Computed values

Compound & Space group & Theory & Volume [Å3/atom] & measured \\
\hline
platinum digermanide (PtGe2) & Pnnm & r2SCAN & 18 & volume 17.39 Å³/atom (diffraction) \\
CaYPd4Au2 & P4/mmm & r2SCAN & 18 & - \\
HfGeS & P4/nmm & PBEsol & 17 & volume 17.25 Å³/atom (diffraction) \\
Ba2GeSi & Amm2 & r2SCAN+rVV10 & 32 & - \\
CdIBr & P3m1 & r2SCAN+D4 & 33 & - \\
ZrSnS4 & P-3m1 & r2SCAN+rVV10 & 23 & - \\
Pb3Se2Br2 & R-3m & optB86b-vdW & 32 & - \\
Bi2MgI2 & R-3m & r2SCAN+rVV10 & 37 & - \\
TaMoSe4 & R3m & r2SCAN+rVV10 & 21 & - \\
Ga2TeSe2 & Cc & r2SCAN+rVV10 & 27 & Ga2TeSe2 (I41md): volume 28.26 Å³/atom (diffraction) \\
hexagonal zirconium(II) oxide & - & r2SCAN & 13 & ZrO (Fm-3m): volume 12.33 Å³/atom (diffraction) \\
ThPO & P-3m1 & r2SCAN & 21 & - \\